DFT results

crystal	symmetry	case	method	remark	calculated energy gap [eV]	experiment
18R-ZnS	R3m	-	r2SCAN meta-GGA	-	2.59	ZnS (β, F-43m): band gap = 3.54 eV (300 K)
Ga3Al5As8	P3m1	-	DFT-LDA	-	0.88	-
α-tungsten monoboride	I4<sub>1</sub>/amd, no. 141	-3% biaxial strain parallel to (001)	DFT (PBEsol)	-	0.00	unstrained WB (I41/amd): band gap = 0 eV (a metal, no gap)
ZrPtPd<sub>2</sub>Ge<sub>2</sub>	P2/m, no. 10	-	DFT (PBEsol)	-	0.00	-
InGa<sub>5</sub>P<sub>6</sub>	Cm, no. 8	ε<sub>biax</sub> = +3% in the (001) plane, all other strains zero	PBE0@PBE	-	2.07	-
cubic strontium fluoride	Fm-3m, no. 225	-	DFT (PBE)	-	6.84	-
Hf<sub>3</sub>VO<sub>8</sub>	Pmmm, no. 47	-	vdW-DF-cx	-	0.00	-
rock-salt indium arsenide	Fm-3m, no. 225	-	PBE+D3(BJ)	-	0.00	InAs (phase not stated): band gap = 0.36 eV (direct, approximate value)
ZrTiO4	Cmmm	-	B3LYP	-	3.89	ZrTiO4 (alloy, Pbcn): band gap = 3.65 eV (diffuse reflectance at room temperature)
BaSnO<sub>3</sub> (barium stannate)	P6<sub>3</sub>/mmc, no. 194	in the BaTiO<sub>3</sub> lattice	DFT (PBE)	-	2.86	unstrained BaSnO3 (perovskite, Pm-3m): band gap = 3.1 eV
Co (cobalt)	Fm-3m, no. 225	spin-unpolarized	SCAN	-	0.00	Co (A1, Fm-3m): band gap = 0 eV (metallic, no gap)
Zr<sub>2</sub>SSe<sub>2</sub>Te	P3m1, no. 156	-	r2SCAN+D3(BJ)	doubtful: the gap is so narrow that the bands may be crossed or inverted	0.13	-
AuNiBi2	P-3m1	on the lattice of PdNiBi2	vdW-DF-C09	-	0.00	-
WSe<sub>3</sub> (tungsten triselenide)	P4/ncc, no. 130	-0.5% biaxial strain parallel to (001)	PBE+D3(BJ)	-	0.32	-
Li<sub>4</sub>CuInSn<sub>2</sub>	R-3m, no. 166	-	DFT (PBEsol)	-	0.00	-
GeSi<sub>2</sub>N<sub>4</sub>	P2<sub>1</sub>/m, no. 11	-3% biaxial strain parallel to (001)	DFT (PBEsol)	-	3.68	-
Fe<sub>5</sub>Co<sub>2</sub>MnNi<sub>2</sub>	P4/mmm, no. 123	-	r2SCAN meta-GGA	-	0.00	-
alpha-BaSnP<sub>2</sub>O<sub>8</sub>	-	+0.8% [001] uniaxial strain	DFT (PBEsol)	-	3.93	unstrained BaSnP2O8 (C2/m): optical gap = 3.65 eV (UV absorption edge, UV-Vis absorption)
FeNi<sub>3</sub>B<sub>4</sub>	Pm, no. 6	+5.4% shear deformation between [010] and [001]	r2SCAN meta-GGA	-	0.00	-
ZrW<sub>2</sub>MoN<sub>4</sub>	P3m1, no. 156	-	r2SCAN meta-GGA	-	0.00	-
Ag<sub>2</sub>TaNbO<sub>6</sub>	R3, no. 146	-2% biaxial strain parallel to (0001)	r2SCAN meta-GGA	-	1.70	-
CaLa2TiO6	P21/c	+1.5% uniaxial strain along [010], other dimensions held	DFT-LDA	-	3.29	-
CsLi3S2	P-3m1	-2% biaxial strain in the (0001) plane	GW (G0W0 from LDA)	-	4.45	-
Li<sub>2</sub>ScSbS<sub>4</sub>	C2/m, no. 12	-	DFT-LDA	-	1.06	-